Calculated properties

As measured, CdO (Fm-3m) has a Debye temperature of 415 K (cubic). With LDA, we obtain for cubic CdO (cadmium monoxide) (Fm$\bar{3}$m, cubic) a polycrystalline P-wave velocity of 5.221 km s⁻¹, a polycrystalline shear wave velocity of 2.456 km s⁻¹ and a Debye temperature from elastic constants of 354.0 K.

Calculations on orthorhombic AlMg$_{10}$As (Amm2, orthorhombic) (-1.2% axial strain in the [010] direction) with MS2 yield a theoretical energy band gap of 0.00 eV.

With RPBE, we obtain for YGaAl2O6 (Pm) (remark: doubtful) a m$_h$* (harmonic average over directions) of 2.250 m_0.

With GGA-PBEsol, we obtain for orthorhombic RhMnLiO$_4$ (Imma, orthorhombic) (ε = +2% along [100], all other strain components zero) a mean distance to the closest neighbouring atom of 1.936 Å, a shortest bond length from Mn to its first coordination sphere of 1.898 Å and a longest Mn bond length in the first coordination shell of 1.936 Å.

Calculations on orthorhombic Co$_2$Fe$_2$Mn (Fmmm, orthorhombic) (biaxially strained by +1.5% in the (001) plane) with MACE-MPA-0 (machine-learned potential) (remark: doubtful: it relaxed to a cell whose proportions differ from the given one's by over 8%) yield an elastic strain energy of 3.664 meV atom⁻¹ and a mean in-plane stress (negative in compression) of 3.319 GPa.

Calculations on tetragonal ordered Hf$_{0.75}$Zr$_{0.25}$O$_2$ (P$\bar{4}$2m, tetragonal) with GGA-PBEsol yield a static dielectric constant of 60.8.

In the lab, NiTa2O6 (P42/mnm) shows a volume of 11.33 Å³/atom (diffraction). Calculations on trirutile-type nickel tantalate with SevenNet-0 (machine-learned potential) yield a volume of 11.7 Å3/atom.

With r²SCAN, we obtain for tetragonal Ti$_2$SnPb$_3$O$_9$ (P4mm, tetragonal) (remark: doubtful: it relaxed to a cell whose proportions differ from the given one's by over 8%) a conduction-band effective mass of 0.59 m_0.